Computed values

With r2SCAN+rVV10, we obtain for rhombohedral Ca2LaSi2Zn2 [R-3m] a theoretical E_gap of 0.00 eV.

With r²SCAN, we obtain for orthorhombic IrTa [Pmma] a DOS at E_F of 0.70 per eV per atom.

Calculations on Sc5CoAg2 [Pbam] with r²SCAN yield a V/N of 20.0 Å³/atom.

Calculations on rhombohedral O6PtSr3Zn [R-3c] with r²SCAN yield a rate of change of the band gap with pressure of 15.7 meV/GPa, a theoretical volume deformation potential of the band gap a_V of -1.90 eV, a theoretical volume deformation potential of the minimum direct band gap of -2.18 eV and an inverse volume compressibility of 121 GPa.

With r²SCAN, we obtain for monoclinic Ga6Hf2Mn [C2/m] an average Bader volume of Hf of 15.7 Å3, an average Bader volume of Mn of 13.1 Å3 and an average Bader volume of Ga of 17.6 Å3.

Calculations on monoclinic Al3Fe2La3 [C2/m] with r²SCAN yield a Fe atomic magnetic moment μ(Fe) of 2.30 μ_B.

Calculations on orthorhombic Ge3SbV12 [Pmmm] with r²SCAN yield a shortest V–V bond length of 2.30 angstrom, a V–Ge nearest-neighbor distance of 2.62 angstrom and a V–Sb nearest-neighbor distance of 2.70 angstrom.

Calculations on Ba10(PO4)6S [P-3] with r²SCAN yield a C15 of 1.4 GPa.

Calculations on La2AgSn [Fm-3m] with r²SCAN yield a size of the spin moment per lanthanum atom with spin-orbit interaction included of 0.23 μ_B and a total spin magnetic moment with spin-orbit coupling of 0.96 μB per formula unit.

Calculations on rhombohedral F6MgRu [R-3] with r2SCAN shifted to the HSE06 gap yield a theoretical E_onset − E_g of 0.03 eV, an energy at which direct absorption first reaches 10 per micrometre of 2.63 eV, an α_dir(589 nm) of 0.00 per μm and a limiting efficiency of a 0.5-micrometre-thick solar cell based on the direct absorption spectrum of 3.5 %.

With r2SCAN+rVV10, we obtain for monoclinic BaCuNpSe4 [P21/m] a Ba 5p orbital occupancy per atom of 6.0, a DOS-weighted average of E − E_F over occupied Ba 5p states of -13.01 eV, a Cu 3d orbital occupancy per atom of 9.7, a DOS-weighted average of E − E_F over occupied Cu 3d states of -2.52 eV, a Np 6d orbital occupancy per atom of 2.2 and a Np 5f orbital occupancy per atom of 4.0.

Calculations on cubic AgCuTiZn [F-43m] with r²SCAN yield a R at λ = 450 nm of 40 %, a R at λ = 550 nm of 40 %, a R at λ = 633 nm of 50 % and a R at λ = 650 nm of 49 %.

With r²SCAN, we obtain for rhombohedral Al3AuHf2 [R-3m] a real relative permittivity (n² − k²) at 633 nm of 2.3 and an absorptive part ε_2 of the complex permittivity for 633 nm light of 20.

With r2SCAN+rVV10 shifted to the HSE06 gap, we obtain for orthorhombic C4H6N2OS [P212121] an energy at which direct absorption first reaches 1 per micrometre of 4.95 eV, a theoretical E_onset − E_g of 0.01 eV, an energy at which direct absorption first reaches 10 per micrometre of 5.05 eV, an α_dir(589 nm) of 0.00 per μm and a limiting efficiency of a 0.5-micrometre-thick solar cell based on the direct absorption spectrum of 0.0 %.

Calculations on tetragonal Ni4Sc5Y [P4/mmm] with r²SCAN yield a CIELAB lightness L* of 70, an a* (CIELAB colour) of 5, a yellowness (b*) of 5 and a C* (CIELAB color) of 7.

With r2SCAN+U, we obtain for FeIn2TeO8 [Cmmm] a size of the spin moment per iron atom with spin-orbit interaction included of 3.39 μ_B.

Calculations on Bi3In3S8 [R-3m] with r2SCAN+rVV10 yield an interband contribution to ε_2 at 3 eV of 5.3 and an interband contribution to ε_2 at 5 eV of 10.

Calculations on Ba2GaSi3 [Fmmm] with r²SCAN yield a Ba 5p orbital occupancy per atom of 6.0, a DOS-weighted average of E − E_F over occupied Ba 5p states of -13.81 eV, a Ga 4s orbital occupancy per atom of 1.1, a DOS-weighted average of E − E_F over occupied Ga 4s states of -7.60 eV, a Ga 4p orbital occupancy per atom of 2.7 and a DOS-weighted average of E − E_F over occupied Ga 4p states of -3.37 eV.

Calculations on monoclinic C12F10N2 [C2/c] with r2SCAN+rVV10 yield an electron effective mass for density of states calculations of 4.4 mₑ, a N_C (300 K) of 2.3e+20 cm⁻³, a gap to the next-higher conduction band of 0.14 eV, a hole DOS effective mass of 28 mₑ, a valence band effective density of states N_v at 300 K of 3.7e+21 cm⁻³ and an E(VB) − E(VB−1) of 0.00 eV.

With r2SCAN+rVV10, we obtain for YAsOSe2 [P4/nmm] an Y–O nearest-neighbor distance of 2.23 angstrom and an As–Se nearest-neighbor distance of 2.36 angstrom.

With r2SCAN+U, we obtain for monoclinic Ba2CoInO5 [P21] a Co–O nearest-neighbor distance of 1.76 angstrom, an In–O nearest-neighbor distance of 2.11 angstrom and a Ba–O nearest-neighbor distance of 2.65 angstrom.

Calculations on orthorhombic O3OsYb [Cmcm] with r²SCAN yield an interband contribution to ε_2 at 3 eV of 0.66 and an interband contribution to ε_2 at 5 eV of 5.1.

Calculations on monoclinic C5H6N6 [P2/c] with r2SCAN+rVV10 yield a ΔE_hull of 254 meV per atom, a cohesive energy E_c of 4.73 eV per atom and a theoretical density of 1.56 g/cm^3.

With r2SCAN+rVV10, we obtain for triclinic PSSe3Y [P-1] a C44 of 7.5 GPa, a C55 of 13.4 GPa, a C66 of 14.7 GPa, a C14 of 2.8 GPa, a C15 of -5.8 GPa and a C16 of -9.4 GPa.

With r²SCAN, we obtain for Fe2SiS4 [Pnma] a principal component of the electric field gradient at the silicon site of -0.44 ×10²¹ V/m² and a η_Q(Si) of 0.28.

Calculations on monoclinic ordered Mg0.5Cd0.5Te [Cm] with r2SCAN+rVV10 yield an electron effective mass for density of states calculations of 0.16 mₑ, a N_C (300 K) of 1.6e+18 cm⁻³, a gap to the next-higher conduction band of 0.68 eV, a hole effective mass m_h* of 0.78 mₑ, a hole DOS effective mass of 1.5 mₑ and a valence band effective density of states N_v at 300 K of 4.8e+19 cm⁻³.

Calculations on K2FeSe2 [Ibam] with r2SCAN+rVV10 yield an E_form of -1.05 eV per atom.

With r²SCAN, we obtain for LiF [Fm-3m] a C11 of 139 GPa, a C12 of 46.9 GPa and a C44 of 67.3 GPa. When it is measured, the C11 is 112 GPa (cubic, single crystal, 298 K), the C12 is 47.67 GPa (NaCl type, single crystal, 298 K) and the C44 is 62.8 GPa (single crystal, 300 K).

With r2SCAN+U, we obtain for trigonal AlF6NaV [P-31c] an electron effective mass for density of states calculations of 0.59 mₑ, a N_C (300 K) of 1.1e+19 cm⁻³, a splitting between the lowest CB and the next like-spin CB of 0.67 eV and an energy separation to the next valence band of the same spin of 0.00 eV.

Calculations on rhombohedral P2S6Sn2 [R-3] with r2SCAN+rVV10 yield an absolute value of the nuclear quadrupole coupling constant of sulfur of 27.7 MHz and a highest ν_NQR(S) of 13.9 MHz.

With r2SCAN+rVV10, we obtain for monoclinic C12H19NO6 [P21] an electron effective mass for density of states calculations of 5.1 mₑ, a N_C (300 K) of 2.9e+20 cm⁻³, a gap to the next-higher conduction band of 0.24 eV, a hole effective mass m_h* of 4.1 mₑ, a hole DOS effective mass of 5.3 mₑ and a valence band effective density of states N_v at 300 K of 3.1e+20 cm⁻³.

With r²SCAN, we obtain for AlH3 [R-3c] a C11 of 89.2 GPa, a C12 of -13.3 GPa, a C13 of 21.7 GPa, a C33 of 128 GPa, a C44 of 59.6 GPa and a C14 of -18.7 GPa.